We ran DFT-r2SCAN on TiNbMo2O6 (R3) (remark: doubtful) and found that its formation energy per atom is -2.32 eV atom⁻¹. When CsCl-type plutonium monotelluride is calculated with vdW-DF2, the electronic density of states near the Fermi level (within about 0.2 eV) is 1.326 states/eV per atom, the ⟨vF⟩ is 1.467 10⁵ m/s, the DOS spin polarization near EF is 95.73 %, the GH is 21.06 GPa, the aggregate Young's modulus Y (VRH) is 54.46 GPa and the elastic constant C11 is 81.62 GPa. We ran DFT-r2SCAN on La2Pt4InSn3 (P-4m2) (remark: doubtful) and found that its electronic density of states near the Fermi level (within about 0.2 eV) is 0.490 states/eV per atom. We ran DFT-HSE06 on Sr3NiN2O (P4/mmm) (+1.5% biaxial strain in the (001) plane) and found that its net magnetic moment μ is 0.00 μB/atom. We ran rVV10 on triclinic C18H18Cl2N2O2 (P-1) (-3% biaxial strain in the (010) plane) (remark: doubtful) and found that its hole effective mass mh* harmonically averaged over directions is 3.531 m₀. When CsLi2Br3 (P-4m2) is calculated with DFT-PBEsol, the formation energy per atom is -1.73 eV atom⁻¹. When triclinic Cl3 Co1 Fe1 I1 (P1) is calculated with DFT-r2SCAN, the net magnetic moment μ is 1.17 μB/atom. When a free-standing 2D crystal of tungsten rhenium selenide WReSe4 is calculated with DFT (LDA), the electronic density of states near the Fermi level (within about 0.2 eV) is 0.370 states/eV per atom. When hexagonal La-Pd-Cu-Zn compound La4PdCuZn2 (P-6m2) is calculated with rVV10, the elastic constant C33 is 30.83 GPa, the elastic constant C44 is 14.94 GPa, the Poisson's ratio (Voigt–Reuss–Hill average) is 0.294, the aggregate compressional wave velocity VP is 2.874 km s⁻¹, the polycrystalline shear wave velocity is 1.551 km s⁻¹ and the Debye characteristic temperature from elastic data is 170.7 K. When orthorhombic Fe-Pd-Ni compound Fe5PdNi6 (Immm) is calculated with TM, the net magnetic moment μ is 1.50 μB/atom. We ran DFT-PBEsol on hexagonal zirconium titanium silicide ZrTiSi (P-62m) and found that its bulk modulus K is 146 GPa. When rhombohedral sodium lithium tin chloride NaLiSn2Cl6 (R3) is calculated with DD-RSH-CAM, the calculated Eg (direct) is 5.039 eV. When Cd3STe2 (Imm2) (-2% biaxial strain in the (001) plane) is calculated with DFT (LDA) (remark: doubtful), the hole effective mass mh* harmonically averaged over directions is 0.125 m₀. We ran DFT-PBEsol on tetragonal yttrium palladium zinc silicide Y2Pd3ZnSi4 (P-4m2) and found that its formation energy per atom is -0.87 eV atom⁻¹. When SrZrSbAsO8 (Cm) is calculated with DFT-r2SCAN, the formation energy per atom is -2.29 eV atom⁻¹. When cubic Cr-Cd compound CrCd3 (Pm-3m) is calculated with DFT-r2SCAN (remark: not the ground state), the elastic constant C12 is 58.59 GPa, the elastic constant C44 is 33.31 GPa, the maximum site-projected spin moment is 3.998 Bohr magnetons, the Poisson's ratio (Voigt–Reuss–Hill average) is 0.344, the aggregate compressional wave velocity VP is 3.508 km s⁻¹ and the polycrystalline shear wave velocity is 1.711 km s⁻¹. When trigonal Ga1 S1 Te1 Tl1 (P3m1) (+3% biaxial strain in the (0001) plane) is calculated with vdW-DF-C09, the electronic density of states near the Fermi level (within about 0.2 eV) is 0.092 states/eV per atom, the ΔE vs. the undeformed cell is 8.493 meV atom⁻¹ and the mean biaxial stress (tension positive) is 1.589 GPa. We ran DFT-PBEsol on cubic Zr-Ru-Co compound ZrRuCo4 (F-43m) (-1% biaxial strain in the (001) plane) and found that its electronic density of states near the Fermi level (within about 0.2 eV) is 1.121 states/eV per atom, its DOS spin polarization near EF is -55.46 %, its maximum site-projected spin moment is 1.431 Bohr magnetons, its ΔE vs. the undeformed cell is 2.732 meV atom⁻¹ and its mean biaxial stress (tension positive) is -3.399 GPa. When trigonal Hf3 N2 Te2 Zr1 (P3m1) is calculated with DFT (LDA), the electronic density of states near the Fermi level (within about 0.2 eV) is 0.411 states/eV per atom. When orthorhombic tin magnesium oxide Sn2MgO3 (Pmn2_1) (-1% biaxial strain in the (001) plane) is calculated with DFT-HSE06, the strong-absorption edge at α = 10 × 10⁴ cm⁻¹ is 2.288 eV, the spectral reflectance at 589 nm is 23.75 %, the RI at 589 nm is 2.896, the extinction coefficient κ (λ = 589 nm) is 0.114, the RI at 193 nm is 1.711 and the extinction coefficient κ (λ = 193 nm) is 0.904. When monoclinic Ge2 Hf1 Ni2 Si2 Zr3 (Cm) (at 2.5 GPa) is calculated with r²SCAN+rVV10, the calculated energy gap is 0.00 eV. Experimentally, PdSe2 (Pbca) has a volume of 21.20 Å³/atom (diffraction). When verbeekite (palladium diselenide) is calculated with r²SCAN+D3(BJ), the cell volume per atom is 20.3 A^3/atom. We ran PET-OMat-S (machine-learned potential) on tetragonal Mn-Co-Fe-Ni compound MnCo3Fe2Ni2 (P-4m2) (remark: not the ground state) and found that its cell volume per atom is 11.3 A^3/atom. We ran OFR2 on LuBiAl2O6 (P4/mmm) and found that its cell volume per atom is 10.2 A^3/atom. We ran DFT-PBEsol on HfZr2TiO8 (C222) (remark: without LO-TO splitting) and found that its maximum zone-center phonon frequency (no LO-TO splitting) is 812 cm⁻¹. We ran DFT-r2SCAN on trigonal Co-Au-Al compound CoAu3Al4 (P-3m1) (on the lattice of CoAu3Sn4) and found that its mean nearest-neighbor separation is 2.669 Å and its mean distance between the Al site and its first-shell neighbors is 2.826 Å. When Rh2MnIn (P4/mmm) is calculated with r²SCAN+SOC, the net magnetic moment μ is 1.16 μB/atom. We ran HSE06+D3 on trigonal Pt1 S3 Se3 Sn2 (P3m1) (-0.8% biaxial strain in the (0001) plane) and found that its calculated energy gap is 1.07 eV. We ran BEEF-vdW on Pb3Zn4S3Te4 (R3m) and found that its electronic density of states near the Fermi level (within about 0.4 eV) is 0.162 states/eV per atom. We ran DFT-PBEsol on tetragonal strontium copper palladium phosphide Sr2CuPd3P4 (P-4m2) (+3% biaxial strain in the (001) plane, other dimensions held) and found that its mean biaxial stress (tension positive) is 6.095 GPa. When tetragonal Hf1 Ru2 Ti2 V2 Zr1 (P-4m2) is calculated with PET-OMat-S (machine-learned potential), the cell volume per atom is 16.6 A^3/atom. When ZnO (P63mc) is measured, the Young's modulus is 123.5 GPa (bulk reference value, conventional grain size). When ZnO (zincite, P63mc) is measured, the shear modulus is 44.2 GPa (polycrystal, 298 K, 99% dense, ultrasonic interferometry). When rock-salt zinc oxide is calculated with DFT-PBEsol, the GH is 69.88 GPa, the aggregate Young's modulus Y (VRH) is 186.7 GPa, the elastic constant C11 is 259.6 GPa, the elastic constant C12 is 154.3 GPa and the elastic constant C44 is 84.49 GPa.